GeZnO2 (P4mm) | DFT (LDA) (remark: doubtful) | hole mass (harmonic mean over directions): 0.931 m_e
hafnium(IV) silicate (Fmmm), -2.4% strain applied along the [010] axis | DFT-PBEsol | hole mass (harmonic mean over directions): 1.815 m_e | energy relative to the unstrained cell: 2.248 meV/atom | uniaxial stress, positive in tension: -1.194 GPa
Al2 Ga2 In3 P7 (R3m) | DFT (LDA) | hole mass (harmonic mean over directions): 0.232 m_e
ScInN2 (C2/m), +1.6% uniaxial strain along [001] | DFT-PBE (remark: doubtful: the differences between the cells may be largely numerical noise or rounding) | hole mass (harmonic mean over directions): 0.533 m_e
Al1 Lu1 O7 Si2 (C2/c) | mBJ | hole mass (harmonic mean over directions): 3.506 m_e
BaCd2P2 (P-3m1), +1.6% biaxial strain in the (0001) plane | DFT-PBEsol | hole mass (harmonic mean over directions): 0.126 m_e
cadmium metastannate (C2/m) | DFT-PBE (remark: doubtful) | hole mass (harmonic mean over directions): 4.073 m_e
B1 In1 N2 (P3m1) | DFT-PBEsol | hole mass (harmonic mean over directions): 0.375 m_e
cadmium difluoride, two-dimensional (2D) nanosheet, +1.6% uniaxial strain along the shortest lattice vector | RPBE (remark: doubtful) | hole mass (harmonic mean over directions): 3.972 m_e
boron monophosphide (P-6m2), under biaxial strain of +1% in the (0001) plane | DFT (LDA) (remark: doubtful: the k-points may have missed a band edge, or a crossing of bands) | hole mass (harmonic mean over directions): 0.333 m_e
Bi2 In4 Se1 Te8 (Cm) | r2SCAN+D3(BJ) (remark: doubtful: the gap is so narrow that the bands may be inverted) | hole mass (harmonic mean over directions): 0.694 m_e
Ni1 O9 P3 Rb1 (R3) | optB86b-vdW+U (remark: doubtful) | hole mass (harmonic mean over directions): 6.957 m_e
Ge2 S3 Se5 Sn2, two-dimensional (2D) nanosheet, +1.2% in-plane biaxial strain | DFT-PBEsol | hole mass (harmonic mean over directions): 0.359 m_e | energy relative to the unstrained cell: 2.996 meV/atom | mean in-plane stress, positive in tension: 1.077 N/m
Ga1 N4 Sc3 (R-3m), constrained to the Sc3InN4 lattice | LDA (VWN) | hole mass (harmonic mean over directions): 0.610 m_e
SrTiO3 (P63/mmc) | DFT-r2SCAN | hole mass (harmonic mean over directions): 1.511 m_e
Sn3Ge3Si6N16 (P1), -2.25% biaxial strain in the (010) plane | DFT-PBEsol (remark: doubtful) | hole mass (harmonic mean over directions): 1.509 m_e
C4 Hf1 Si3 (P3m1), under an applied pressure of 1.5 GPa | DFT-PBE | hole mass (harmonic mean over directions): 0.401 m_e
silicon(IV) oxide (P6322), +1.5% (11-20) biaxial strain, out-of-plane dimension fixed | DFT-r2SCAN (remark: doubtful) | hole mass (harmonic mean over directions): 1.752 m_e
orthorhombic germanium(II) sulfide, under biaxial strain of -1.5% in the (100) plane | GLLB-SC | hole mass (harmonic mean over directions): 0.565 m_e; vs expt.: unstrained GeS (orthorhombic layered, Pnma): hole mass = 2.44 m_e (along c, 77 K, ARPES)
BNT (I-42m) | DFT (LDA) (remark: doubtful) | hole mass (harmonic mean over directions): 1.982 m_e
Hf1 O3 Sn1 (R-3), under biaxial strain of -1.5% in the (0001) plane | r2SCAN+rVV10 | hole mass (harmonic mean over directions): 0.505 m_e | energy relative to the unstrained cell: 5.579 meV/atom | mean in-plane stress, positive in tension: -3.425 GPa
SnSi5Ge6 (Pm) | GLLB-SC | hole mass (harmonic mean over directions): 0.145 m_e
In1 N6 Sc2 Y3 (Cm) | DFT-PBEsol | hole mass (harmonic mean over directions): 0.617 m_e
Al6 As1 Sb5 (Pm) | DFT-PBEsol | hole mass (harmonic mean over directions): 0.178 m_e
Ge1 Hf1 O8 Si2 (P-1) | DFT-PBEsol | hole mass (harmonic mean over directions): 1.550 m_e | shear modulus (Hill average): 145.8 GPa | Young's modulus (Hill average): 367.5 GPa | Poisson's ratio (Hill average): 0.260 | longitudinal speed of sound in a polycrystal: 8.323 km/s
delafossite InAgO2 (R-3m), constrained to the LuAgO2 lattice | DFT-PBEsol (remark: doubtful: the gap is so narrow that the bands may be inverted) | hole mass (harmonic mean over directions): 1.856 m_e
zinc blende gallium mononitride | PBEsol+D3(BJ) | hole mass (harmonic mean over directions): 0.336 m_e; vs expt.: GaN (zincblende, wurtzite): hole mass = 0.6 m_e (300 K)
Al1 In1 O3 (P63/mmc) | DFT-r2SCAN | hole mass (harmonic mean over directions): 1.484 m_e
GeSc2Se2Te2 (Imm2), -1.2% uniaxial strain along [001] | DFT-PBE | hole mass (harmonic mean over directions): 0.275 m_e | energy relative to the unstrained cell: 1.141 meV/atom | uniaxial stress, positive in tension: -1.190 GPa
α-trisilicon tetranitride, under biaxial strain of +0.5% in the (0001) plane | DFT-PBEsol (remark: doubtful) | hole mass (harmonic mean over directions): 1.338 m_e
2H-WTe2 (P63/mmc) | GLLB-SC | hole mass (harmonic mean over directions): 0.456 m_e
C5 Si4 Sn1 (P3m1), +3% strain applied along the [11-20] axis | rSCAN | hole mass (harmonic mean over directions): 0.594 m_e